Task: estimate the hybrid DFT (HSE06) result for cadmium aluminum tin arsenide (Cd3Al2Sn3As8) (I-43m, #217).
Answer: calculated energy band gap 0.42 eV

Q: What does RPA, on RPBE's structures give for the (111) surface plane of PtZn3 intermetallic (Pm-3m, #221) (sites: 1) (remark: relaxed again to a volume 8% larger than its try's)?
A: The RPA adsorption energy of O is 0.19 eV, the RPA adsorption energy of CO is -0.72 eV and the adsorption energy difference (O minus CO) in the random phase approximation is 0.91 eV.

Q: What does DFT (r2SCAN) give for the (110) surface plane of ruthenium aluminum germanide (RuAl3Ge2) (Pbcn, #60)?
A: The work function is 4.38 eV.

Q: What does DFT (r2SCAN) give for the (100) surface plane of Ti2RuIr intermetallic (P4/mmm, #123)?
A: The E_surf is 2.26 J/m^2.

Task: estimate the DFT (r2SCAN) result for hafnium nitride (Hf8N) (P2/m, #10).
Answer: net spin moment 0.00 μ_B/atom

Task: estimate the DFT (r2SCAN) result for scheelite-type LuVO4 (I41/a).
Answer: bulk modulus B 166 GPa
As measured, LuVO4 (I41/amd) has a bulk modulus of 147 GPa (powder, high-pressure X-ray diffraction in methanol-ethanol).

Task: estimate the hybrid DFT (HSE06) result for Cs2Ni(CN)4 (C2/m).
Answer: calculated energy band gap 5.05 eV

Q: What does an optimally tuned hybrid (PBE-based) give for potassium copper protactinium selenide (KCu2PaSe4) (C2/m, #12)?
A: The tuned amount of Fock exchange in the short range is 31.1 % and the position variance ⟨r²⟩ − ⟨r⟩² of the tuning Wannier function is 2.59 Å².

Task: estimate the r2SCAN+U result for orthorhombic CuLiO4V.
Answer: shear elastic modulus 52 GPa and modulus of elasticity in tension 134 GPa

Q: What does G₀W₀@r2SCAN (with r2SCAN's spin-orbit coupling added) give for indium gallium nitride (InGa3N4) (P-43m, #215)?
A: The calculated lowest direct energy gap at the G0W0 level including spin–orbit interaction is 2.29 eV and the calculated G₀W₀+SOC gap difference Eg(direct) − Eg(fundamental) is 0.00 eV.

Q: What does hybrid DFT (HSE06) give for GdScS3 (Pnma)?
A: The calculated energy band gap is 1.14 eV.
When GdScS3 (Pnma) is measured, the band gap is 2.1 eV (optical band gap).

Task: estimate the r2SCAN+rVV10 result for Al4Sb3As (P-43m).
Answer: crystallographic density Dx 4.14 g/cm³, energy relative to competing phases 25 meV atom⁻¹ and cohesive energy (E_coh) 3.61 eV atom⁻¹

Q: What does r2SCAN+rVV10 give for As3GeLiSi2 (Pnma, #62)?
A: The bulk modulus B is 34 GPa.

Q: What does r2SCAN+U give for Gd3CuO6 (P-1)?
A: The crystallographic density Dx is 7.84 g/cm³ and the energy relative to competing phases is 27 meV atom⁻¹.

Task: estimate the DFT (r2SCAN) result for Sr2PtH2 (Pnma) (no spin).
Answer: calculated minimum direct band gap 1.62 eV

Q: What does hybrid DFT (HSE06) give for Au2S4SiZn (P-42c, #112)?
A: The calculated minimum direct band gap is 3.79 eV.

Q: What does DFT (r2SCAN) give for the (42-1) surface of Be2B2PN5 (C2) (remark: may be polar)?
A: The E_surf is 2.53 J/m^2.

Q: What does DFT (r2SCAN) give for Ni15Pt16Be32 intermetallic (I4mm, #107) (NM calculation)?
A: The crystallographic density Dx is 11.13 g/cm³, the cohesive energy (E_coh) is 5.11 eV atom⁻¹ and the density of states at the Fermi energy is 0.27 per eV per atom.

Q: What does r2SCAN+rVV10 give for copper telluride (CuTe) (P3m1, #156)?
A: The calculated energy band gap is 0.00 eV.

Task: estimate the DFT (PBEsol) result for Al8Ni6Pt4TiZn (I-4, #82).
Answer: net spin moment 0.00 μ_B/atom

Task: estimate the revTPSS result for interstitial N (N(i)) in thulium palladium germanide (Tm5PdGe2) (Cmcm, #63) (remark: in a cell of 16 atoms).
Answer: N binding energy (one added atom) 3.41 eV and change in cell volume induced by one extra nitrogen atom -6.2 Å3

Task: estimate the DFT (PBEsol) result for Sc5Al3 (P63/mcm).
Answer: mean atomic volume 21.3 A^3/atom

Task: estimate the DFT (r2SCAN) result for titanium tantalum nitride (Ti5Ta2N8) (R-3m, #166).
Answer: heat of formation -1.56 eV atom⁻¹

Q: What does r2SCAN+rVV10 give for calcium magnesium tungsten nitride (CaMgW2N4) (P-3m1, #164)?
A: The net spin moment is 0.00 μ_B/atom.

Task: estimate the r2SCAN+rVV10 result for BiZn6InSn4O6 (Cm).
Answer: crystallographic density Dx 6.85 g/cm³, energy relative to competing phases 126 meV atom⁻¹, cohesive energy (E_coh) 3.56 eV atom⁻¹ and density of states at the Fermi energy 0.19 per eV per atom

Q: What does the study of adsorption in HSE06+D4 (starting from r2SCAN's structures) give for the (100) surface plane of Cu2S2Se2SiZn (P-4c2, #116) (slab: large)?
A: The E_ads of CO (HSE06+D4) is -0.94 eV.

Task: estimate the DFT (r2SCAN) result for the (100) surface plane of Se2Si (Ibam, #72).
Answer: E_surf 0.04 J/m^2

Q: What does DFT (r2SCAN) give for calcium nickel germanide (Ca6Ni16Ge7) (Fm-3m, #225) (remark: the magnetic order is undecided)?
A: The maximum local magnetic moment is 0.29 μ_B, the spontaneous magnetization is 0.06 T, the magnitude of the spin polarization at the Fermi level is 13 % and the energy change from FM to the most stable non-FM ordering is 3 meV per magnetic atom.

Task: estimate the hybrid DFT (HSE06) result for magnesium cadmium selenide (MgCdSe2) (P-4m2, #115).
Answer: calculated minimum direct band gap 2.50 eV and calculated SOC-corrected band gap 2.37 eV

Task: estimate the r2SCAN+rVV10 result for thorium mercury telluride (Th2HgTe) (I4/mmm, #139).
Answer: net spin moment 0.00 μ_B/atom

Task: estimate the DFT (r2SCAN) result for the (213) surface of V2W (I4/mmm).
Answer: work function 4.09 eV

Q: What does DFT (r2SCAN) give for palladium rhodium telluride (Pd30Rh6Te23) (P1, #1)?
A: The mean atomic volume is 21.4 A^3/atom.